compound & symmetry & case & method & remark & result & observed \\
\hline
RbCoSe2 & I-4m2 & - & HSE06 & doubtful & Fermi velocity averaged over the Fermi surface 5.380 10⁵ m/s & - \\
Zr$_2$Nb$_2$CO$_3$ & #65 & fixed Zr$_2$Nb$_2$CN$_3$ cell & HSE06 & - & calculated electronic band gap 0.0 eV & - \\
AgHg$_2$AlTe$_4$ & #121 & - & PBEsol & - & lowest zone-center optical phonon frequency (negative if imaginary) 25.38 cm⁻¹ & - \\
WC-type RuB & - & +2% isotropic strain within the (10$\bar{1}$0) plane & PBEsol & without LO-TO splitting & highest optical phonon frequency at Γ 526 cm⁻¹ & - \\
L12 TiCo$_3$ & #221 & - & LDA & doubtful & average volume per atom 11 Å^3/atom & volume 11.38 Å³/atom (diffraction) \\
SrCa$_3$O$_4$ & #221 & +3% isotropic strain within the (001) plane & r2SCAN & - & static dielectric constant 29 & - \\
TaRuP & #216 & - & LDA & - & average volume per atom 16 Å^3/atom & - \\
KNaPb2Br6 & R3 & +2.4% uniaxial strain along [1-100] & optB88-vdW & - & calculated electronic band gap 2.8 eV & - \\